{"formula": "tetragonal KRbS", "sg": "No. 131", "xc": "DSH", "calculated direct band gap [eV]": 4.420}
{"formula": "orthorhombic ScVO4", "sg": "No. 63", "xc": "LDA", "remark": "doubtful", "harmonic mean of the directional hole effective masses [m_e]": 2.161}
{"formula": "TiMoCN", "sg": "I-4m2", "xc": "PET-MAD-S 1.6 (machine-learned potential)", "E_form [eV per atom]": -0.8}
{"formula": "Hf3Pt2SSe9", "sg": "P3m1", "case": "+1% uniaxial strain along [1-100], other dimensions held", "xc": "rVV10", "lowest Γ-point phonon frequency excluding acoustic modes (imaginary reported as negative) [cm-1]": 12.31}
{"formula": "Ba3NiO4", "sg": "I4/mmm", "xc": "PBEsol", "compression modulus [GPa]": 93}
{"formula": "β-BiNbO4", "xc": "r2SCAN", "lattice constant a [Å]": 5.544, "unit cell dimension b [Å]": 7.652, "lattice parameter c [Å]": 7.969, "theoretical density [g/cm³]": 7.365, "mean NN distance [Å]": 1.976, "average distance from Bi to its 6 nearest neighbors [Å]": 2.418, "measured": "a = 5.538, b = 7.618, c = 7.932 Å (single crystal, single-crystal X-ray diffraction, on the paper's own axes); BiNbO4 (phase not stated): density 7.297 g/cm³ (from XRD lattice parameters)"}
{"formula": "tetragonal Ru4CuAl5", "sg": "No. 123", "xc": "r2SCAN", "atomic volume [A^3/atom]": 13}
{"formula": "cubic Na3AsSe4", "sg": "No. 217", "xc": "HSE06", "calculated direct band gap [eV]": 1.651}
{"formula": "trigonal Ni2Ga2Al", "sg": "No. 164", "xc": "r2SCAN", "remark": "without LO-TO splitting", "highest Γ-point phonon frequency [cm-1]": 361}
{"formula": "tetragonal Ti3FeRh2", "sg": "No. 123", "case": "with the lattice vectors of Zr3FeRh2", "xc": "PBEsol", "remark": "without LO-TO splitting", "highest Γ-point phonon frequency [cm-1]": 205}
{"formula": "rhombohedral ordered Cd0.5Zn0.5S0.5Se0.5", "sg": "No. 160", "case": "with the lattice vectors of HgZnSSe", "xc": "HSE06", "calculated band-gap energy [eV]": 2.2, "measured": "Cd0.5Zn0.5S0.5Se0.5 (wurtzite, P63mc): band gap 2.45 eV (film, 300 K, optical transmission)"}
{"formula": "orthorhombic Sc6InN7", "sg": "No. 71", "xc": "PBEsol", "remark": "without LO-TO splitting", "highest Γ-point phonon frequency [cm-1]": 637}